PBE+D4 run on NaLiCO3 (space group No. 12) finished: energy of formation = -1.75 eV per atom
MACE-MPA-0 (machine-learned potential) run on ordered SrHf0.5Zr0.5O3 (space group No. 12) finished: energy of formation = -3.48 eV per atom
GGA-PBEsol run on Cd2ZnS2Se (space group No. 44) finished: energy of formation = -0.65 eV per atom
vdW-DF2 run on Sn3Si4 (space group No. 160) (remark: doubtful: it includes the strain energy of another functional's geometry) finished: energy of formation = 0.32 eV per atom
GGA-PBE run on Hf3MoW2C3N3 (space group No. 157) (remark: doubtful: it includes the strain energy of another functional's geometry) finished: energy of formation = -0.71 eV per atom
PET-OMat-S (machine-learned potential) run on Mo3CrN4 (space group No. 187) finished: energy of formation = -0.49 eV per atom
GGA-PBEsol run on lautite (CuAsS) (space group Pnma) finished: energy of formation = -0.14 eV per atom [observed: formation enthalpy = -64.11 kJ/mol (298 K, EMF with Cu+ solid electrolyte)]
r²SCAN run on L12 LaSn3 (remark: doubtful: it includes the strain energy of another functional's geometry) finished: energy of formation = -0.57 eV per atom [observed: formation enthalpy = -253 kJ/mol (AuCu3 type, 298 K, calorimetry)]
AM05 run on ScSbSe2Te (space group R3m), sheet, 1 layer (remark: doubtful: it includes the strain energy of another functional's geometry) finished: energy of formation = -0.87 eV per atom
PBE+D3(BJ) run on SnMoS4 (space group No. 8), 2D form, 1 layer finished: energy of formation = -0.37 eV per atom
GGA-PBE run on ordered Sn0.5Si0.25Ge0.25O2 (space group No. 71) (remark: doubtful: it includes the strain energy of another functional's geometry) finished: energy of formation = -1.74 eV per atom
r²SCAN run on SiGe (space group Pm) (remark: doubtful: it includes the strain energy of another functional's geometry) finished: energy of formation = 0.02 eV per atom
DFT-LDA run on ordered PbSe0.5S0.5 (space group No. 123) (remark: doubtful: it includes the strain energy of another functional's geometry) finished: energy of formation = -0.53 eV per atom
PBE+D3(BJ) run on InS (space group No. 194), 2D form, 1 layer finished: energy of formation = -0.53 eV per atom
SevenNet-l3i5 (machine-learned potential) run on MoReS4 (space group No. 8) (remark: doubtful: it includes the strain energy of another functional's geometry) finished: energy of formation = -0.62 eV per atom
RPBE run on ilmenite-type MgSnO3 (remark: doubtful: it includes the strain energy of another functional's geometry) finished: energy of formation = -1.89 eV per atom
PET-OMat-S (machine-learned potential) run on ordered InSe0.5S0.5 (space group No. 31) finished: energy of formation = -0.50 eV per atom
PW91+SOC run on ordered Mo0.25W0.75Se0.5Te1.5, 2D form (remark: doubtful: it includes the strain energy of another functional's geometry) finished: energy of formation = -0.17 eV per atom
DFT-LDA run on HfZrTaVTe8 (space group No. 10) (remark: doubtful: it includes the strain energy of another functional's geometry) finished: energy of formation = -0.55 eV per atom
optB88-vdW run on Bi2Sb2S3Te3 (space group C2/m) finished: energy of formation = -0.25 eV per atom
r²SCAN run on MgHfRe2Fe2 (space group No. 6) (remark: doubtful: it includes the strain energy of another functional's geometry) finished: energy of formation = -0.02 eV per atom
PET-OMat-S+D3(BJ) (machine-learned potential) run on ordered InSb0.5As0.25P0.25 (space group No. 111) finished: energy of formation = -0.07 eV per atom
PET-OMAD-S (machine-learned potential) run on La2LiAg3 (space group No. 166) finished: energy of formation = -0.25 eV per atom
PET-OMat-S (machine-learned potential) run on GaAl4Sb5 (space group Imm2) finished: energy of formation = -0.14 eV per atom
GGA-PBE run on wolframite-type NiWO4 finished: energy of formation = -1.66 eV per atom [observed: formation enthalpy = -1128 kJ/mol (298 K)]
SevenNet-0 (machine-learned potential) run on ordered InP0.8As0.2 (space group No. 160) finished: energy of formation = -0.22 eV per atom
r2SCAN+D3(BJ) run on ordered Ge2.5Si0.5C (space group No. 156) (remark: doubtful: it includes the strain energy of another functional's geometry) finished: energy of formation = 0.51 eV per atom
MACE-MPA-0 (machine-learned potential) run on CuAl2S4 (space group R3m) (remark: doubtful: it includes the strain energy of another functional's geometry) finished: energy of formation = -0.75 eV per atom
rev-vdW-DF2 run on GeBi2Se2Te2 (space group No. 160), 2D form, 1 layer finished: energy of formation = -0.16 eV per atom
GGA-PBE run on scheelite-type YVO4 (space group I41/a) finished: energy of formation = -3.01 eV per atom
PET-MAD-S 1.6 (machine-learned potential) run on ScBSe3 (space group No. 119) finished: energy of formation = -0.81 eV per atom
GGA-PBE run on Rb2CO3 (space group No. 193) finished: energy of formation = -1.65 eV per atom [observed: Rb2CO3 (P21/c): formation enthalpy = -269.6 kcal/mol (298 K)]